Simulation summary

Within r²SCAN+D3(BJ), substitutional P on the S site (site 6 of 8) in ordered HfS₁.₆Se₀.₄ (P3m1) (1 out of 24) is found to have a lattice constant a of 3.654 Å, a lattice constant c of 29.53 Å, a mean distance from the doped site to its 3 nearest neighbours of 2.534 Å and a change in volume per atom of -0.663 %.

As measured, YVO4 (I41/a) has a = 5.04, c = 11.24 Å (powder, X-ray diffraction). scheelite-type YVO4 (I41/a) was studied in DFT-r2SCAN, where its lattice constant a equals 5.028 Å and its lattice constant c equals 11.20 Å.

Substitutional P on the Se site (next to 3 Mo) in ordered W₀.₂₅Mo₀.₇₅SSe (Pmm2) (1 out of 8) was studied in r²SCAN+rVV10, where its lattice constant a equals 3.242 Å, its lattice constant b equals 12.58 Å, its lattice constant c equals 5.614 Å, its mean distance from the doped site to its 3 nearest neighbours equals 2.403 Å and its change in volume per atom equals -1.595 %.

Within DFT-r2SCAN, Al3 As6 B1 Ga2 (Cm) is found to have a lattice constant a of 20.31 Å, a lattice constant b of 3.905 Å and a lattice constant c of 6.804 Å.

Substitutional Re on the Cd site in wurtzite CdSe (1 out of 18) was studied in DFT-r2SCAN, where its lattice constant a equals 4.338 Å, its lattice constant c equals 7.079 Å, its mean distance from the doped site to its 4 nearest neighbours equals 2.421 Å and its change in volume per atom equals -0.528 %.

As2 S5 (C2/c) was studied in r²SCAN+D3(BJ), where its lattice constant a equals 14.24 Å, its lattice constant b equals 8.634 Å and its lattice constant c equals 6.197 Å.

Substitutional Ni on the Pt site (site 3 of 4) in Hf1 Pt9 Zn2 (P4/mmm) (1 out of 18) was studied in DFT-r2SCAN, where its lattice constant a equals 3.950 Å, its lattice constant c equals 11.55 Å, its mean distance from the doped site to its 12 nearest neighbours equals 2.719 Å and its change in volume per atom equals -1.220 %.

Substitutional Mo on the Sn site in stannite Cu₂HgSnTe₄ (1 out of 4) was studied in DFT-r2SCAN, where its lattice constant a equals 6.256 Å, its lattice constant c equals 12.23 Å and its mean distance from the doped site to its 4 nearest neighbours equals 2.594 Å.

Al1 In3 N3 P1 (P3m1) was studied in DFT-r2SCAN, where its lattice constant a equals 3.560 Å and its lattice constant c equals 11.93 Å.

Within DFT-PBEsol, substitutional Co on the Ni site in Ir2 Ni1 (I4/mmm) (1 out of 9) is found to have a lattice constant a of 2.678 Å, a lattice constant c of 10.80 Å, a mean distance from the doped site to its 12 nearest neighbours of 2.608 Å and a change in volume per atom of 0.039 %.

Pd substituting for Ge (site 1 of 2) in ZrTiGe2O8 (P2) (1 in 4) was studied in DFT-r2SCAN, where its lattice constant a equals 4.635 Å, its lattice constant b equals 5.399 Å, its lattice constant c equals 4.980 Å, its mean distance from the doped site to its 6 nearest neighbours equals 1.994 Å and its change in volume per atom equals 2.169 %.

When Ga1 Nb1 O4 (C2/m) is measured, a = 12.66, b = 3.792, c = 6.615 Å (diffraction, on the paper's own axes). Within DFT-HSE06, Ga1 Nb1 O4 (C2/m) is found to have a lattice constant a of 12.50 Å, a lattice constant b of 3.779 Å, a lattice constant c of 6.611 Å, a density of 5.063 g/cm³, a mean distance to the nearest neighbour of 1.876 Å and a β of the conventional cell of 107.9 °.